According to r²SCAN+D3(BJ), copper indium telluride (CuInTe2) (Pmn21) has an energy per atom referenced to the I-42d structure of 51.08 meV atom⁻¹.

According to DFT (LDA), Al1 Hf1 Ta1 (Ima2) has a V/N of 17.7 Å^3/atom.

At the DFT (LDA) level, Mg2 Pb1 Se4 (I-42m) shows a c33 of 50.41 GPa, a c44 of 21.20 GPa, a Hill-averaged Poisson ratio of 0.291, a polycrystalline longitudinal sound velocity of 2.886 km s⁻¹, a transverse acoustic velocity vT in polycrystalline form of 1.567 km s⁻¹ and an elastic-constant Debye temperature TD of 173.6 K.

At the DFT-r2SCAN level, C2 Nb2 V1 (Immm) shows a formation enthalpy of -0.61 eV/atom.

According to DFT-r2SCAN, CuHg2InSe4 (I-4) (+1% biaxial strain in the (001) plane, other dimensions held) has an E_strain of 1.955 meV atom⁻¹ and an average in-plane stress (tensile positive) of 1.131 GPa.

At the DFT-PBEsol level, ordered In0.4Ga0.2Al0.4P (I-4m2) shows a static dielectric constant ε0 of 12.3.

At the PET-OMat-S (machine-learned potential) level, Ca1 Pt1 Te1 (I41md) shows a bulk modulus K of 63 GPa.

According to DFT-HSE06, Nb1 Si4 V2 W1 (Pmm2) (remark: doubtful: it includes the strain energy of another functional's geometry) has a formation enthalpy of -0.26 eV/atom.

According to DFT-r2SCAN, Ag1 Ga1 O8 Se2 (C2/m) (-1% equibiaxial strain in (001)) (remark: doubtful: two programs disagree under PBEsol) has a calculated Eg (direct) of 2.069 eV.

According to rVV10, ordered Sn0.75Ge0.25O (Pm) has a formation enthalpy of -1.33 eV/atom.

At the DFT-HSE06 level, Rb2CuAuC4 (Pmmm) shows a crystallographic density Dx of 3.692 g cm⁻³, an average nearest-neighbour interatomic distance of 1.927 Å, a cell parameter a of 4.937 Å, a b of 5.176 Å, a lattice parameter c of 8.438 Å and a mean separation ⟨d⟩ between copper and its 2 closest neighbors of 1.848 Å.

At the DFT-r2SCAN level, Bi3 Sr2 (Immm) shows a formation enthalpy of -0.83 eV/atom.

According to TM, beta-Cu2HgI4 (I-42m) (+3% uniaxial strain along [001]) has a V/N of 31.9 Å^3/atom. In the lab, unstrained Cu2HgI4 (I-42m) shows a volume of 32.45 Å³/atom (diffraction).

According to DFT-PBEsol, Cu1 Mg1 Ti1 Zn1 (F-43m) (remark: without LO-TO splitting) has an ω_max(Γ) of 293 cm⁻¹.

According to MS1, Ir1 Na1 Te2 (P63/mmc) (+0.75% equibiaxial strain in (0001)) has a calculated Eg (direct) of 0.729 eV.

At the r²SCAN+rVV10 level, Nb1 Ti5 (P-62m) shows a D(E) averaged from about 0.2 eV below to about 0.2 eV above EF of 1.353 states/eV per atom.

At the DFT-PBEsol level, Na4Zn (I4/mmm) shows a bulk modulus K of 10 GPa.

According to DFT-PBEsol, Mg2EuAs2 (P-3m1) (-1% biaxial strain in the (0001) plane) has a cell parameter a of 4.318 Å, a lattice parameter c of 7.145 Å, a crystallographic density Dx of 5.043 g cm⁻³, an average nearest-neighbour interatomic distance of 2.717 Å, a minimum distance from As to its nearest neighbors of 2.629 Å and a longest As–neighbour distance in the first coordination sphere of 2.732 Å. Experimentally, unstrained Mg2EuAs2 (P-3m1) has a = 4.393, c = 7.321 Å (X-ray diffraction).

According to DFT-r2SCAN, C1 N5 V6 (Amm2) has a formation enthalpy of -1.03 eV/atom.

According to DFT-HSE06, HfRuCoGa (F-43m) has a bulk modulus K of 208 GPa.

At the SevenNet-0 (machine-learned potential) level, Al1 As1 Ga2 N2 (Imm2) shows a G_VRH of 33.48 GPa, a polycrystalline Young's modulus (Hill) of 88.63 GPa, a Hill-averaged Poisson ratio of 0.324, a Vickers hardness (empirical model) of 5.056 GPa, a polycrystalline longitudinal sound velocity of 5.049 km s⁻¹ and a transverse acoustic velocity vT in polycrystalline form of 2.579 km s⁻¹.

At the rVV10 level, ordered Sn0.5Si0.5O2 (P2/c) shows an average electron effective mass of 0.29 mₑ.

At the DFT-PBEsol level, C1 Hf3 N3 Ti1 (Immm) shows an elastic-constant Debye temperature TD of 584.2 K.

At the PET-MAD-S 1.6 (machine-learned potential) level, In1 Pt2 Sc1 (P4/mmm) shows a bulk modulus K of 134 GPa.

At the r²SCAN+D3(BJ) level, Se1 Te5 Zr3 (P3m1) (under biaxial strain of +1.6% in the (0001) plane, other dimensions fixed) shows a lowest zone-center optical phonon frequency (negative if imaginary) of 18.69 cm⁻¹.

At the DFT-HSE06 level, Ag1 Cu1 Sn1 Ti1 (F-43m) (lattice fixed to that of TiRhCuSn) (remark: doubtful) shows a D(E) averaged from about 0.2 eV below to about 0.2 eV above EF of 0.373 states/eV per atom and a largest atomic spin magnetic moment of 0.000 Bohr magnetons.

At the DFT-r2SCAN level, C1 Co2 Ru1 Sc1 (P4/mmm) (-1% equibiaxial strain in (001)) shows a lowest zone-center optical phonon frequency (negative if imaginary) of 150.4 cm⁻¹.

At the MS0 level, Sc3ZrAs2 (P-4m2) shows a formation enthalpy of -0.98 eV/atom.

According to DFT-r2SCAN, Ag1 O2 Sr1 (P4/mmm) (remark: without LO-TO splitting) has an ω_max(Γ) of 561 cm⁻¹.

At the DFT-HSE06 level, Au1 Cu1 O2 (R-3m) (remark: without LO-TO splitting) shows an ω_max(Γ) of 616 cm⁻¹.

According to PET-OMAD-S (machine-learned potential), Al1 Sc1 Si1 (P-62m) has a G_VRH of 50.97 GPa, a polycrystalline Young's modulus (Hill) of 129.6 GPa, a c11 of 158.2 GPa, a c12 of 78.32 GPa, a c13 of 54.20 GPa and a c33 of 163.5 GPa.

At the PET-MAD-S 1.6 (machine-learned potential) level, BaAg2SnS2Te2 (C2) shows a formation enthalpy of -0.78 eV/atom.